PBEsol predicts that Cr₂Ir₅Au [I4/mmm, No. 139] has a magnetic moment of 0.41 μB/atom.

PBEsol gives L12 MnNi₃ ((001) plane strained biaxially by -0.8%) a magnetic moment of 1.13 μB/atom. Experimentally, unstrained MnNi3 (Cu3Au type, Pm-3m) has a saturation moment per atom of 1.1 μB (0 K, ordered).

r2SCAN predicts that hexagonal InFeO₃ (pressurized to 12 GPa) (remark: not the ground state) has a magnetic moment of 0.99 μB/atom.

v2-sregTM gives Y₂Co₂Cu [Immm, No. 71] (lattice fixed to that of Y₂Ir₂Cu) a magnetic moment of 0.15 μB/atom.

optB88-vdW predicts that Mn₂CoSn [F4̄3m, No. 216] (remark: doubtful: the run may have ended in a false, metastable or unconverged electronic or spin state) has a magnetic moment of 1.87 μB/atom. Measurements on it find a saturation moment per atom of 0.745 μB (polycrystal, 5 K, SQUID).

LDA predicts that CrCo₄ [I4/m, No. 87] (remark: doubtful) has a magnetic moment of 0.70 μB/atom.

PBEsol gives VRuIrGa [F-43m] a magnetic moment of 0.24 μB/atom.

r²SCAN+rVV10 gives Ni3In [P63/mmc] a magnetic moment of 0.21 μB/atom.